[PBEsol] orthorhombic InLaO3 (No. 62), +1.2% biaxial strain in the (001) plane: theoretical band gap = 2.78 eV
[GW (G₀W₀@HSE06)] Al4Ga2As5P (No. 156): theoretical band gap = 2.23 eV
[DD-r2SCANH] MgB2GeO6 (No. 148), +1.5% shear strain between [1-100] and [0001]: theoretical band gap = 8.43 eV
[M06-SX] CuPd2Ta (No. 123), on the lattice of TaAu2Cu: theoretical band gap = 0.00 eV
[r2SCAN] MnCa2S3 (No. 12), at 6 GPa: theoretical band gap = 1.41 eV
[r2SCAN+rVV10] CO2 (No. 62): theoretical band gap = 7.17 eV
[DD-r2SCANH] ZrMgSi2O7 (No. 5): theoretical band gap = 7.96 eV
[r2SCAN0] Sr2CaB2Se6 (C2/m), on the lattice of Ba2CaB2Se6: theoretical band gap = 3.28 eV
[LDA] NiAs-type MgS (P63/mmc): theoretical band gap = 3.21 eV
[GW (G₀W₀@r2SCAN)] CaRbSbBr6 (No. 162): theoretical band gap = 3.04 eV
[SOGGA] Ba4PtAu (C2/m): theoretical band gap = 0.00 eV
[rev-vdW-DF2] CdCN2 (No. 14), on the lattice of HgCN2: theoretical band gap = 2.24 eV
[MN15] Zn2HgMg2Te5 (No. 119): theoretical band gap = 2.70 eV
[r2SCAN+D3(BJ)] C12H16Cl2AuN4O2 (No. 2), +1.6% biaxial strain in the (001) plane: theoretical band gap = 0.00 eV
[PBEsol] CdAg2GeSSe3 (No. 1): theoretical band gap = 0.00 eV
[PBEsol] AlAg2MgBa (No. 119): theoretical band gap = 0.00 eV
[DD-RSH-CAM] C8H5IN4 (No. 2), at 3 GPa: theoretical band gap = 4.49 eV
[HISS+SOC] Ga2SeTe2 (No. 166), on the lattice of Sb2SeTe2: theoretical band gap = 0.00 eV; vs expt.: unstrained Ga2SeTe2 (defect zincblende, vacancies without long-range order, F-43m): band gap = 1.27 eV (optical transmission and reflectance)
[PBEsol] PbGe3SSe3 (No. 8), -2.25% uniaxial strain along [010], other dimensions held: theoretical band gap = 0.00 eV
[HSE06] Pd7Fe (No. 225): theoretical band gap = 0.00 eV
[HSE06] In3Ga4P5As2 (No. 160): theoretical band gap = 1.01 eV
[r2SCAN+rVV10] PbGe2Cl6 (No. 12): theoretical band gap = 3.05 eV
[HSE06] NbLaBa2O6 (No. 12), +1.5% uniaxial strain along [010]: theoretical band gap = 4.61 eV
[LDA] WTiS2Se2 (No. 164): theoretical band gap = 0.00 eV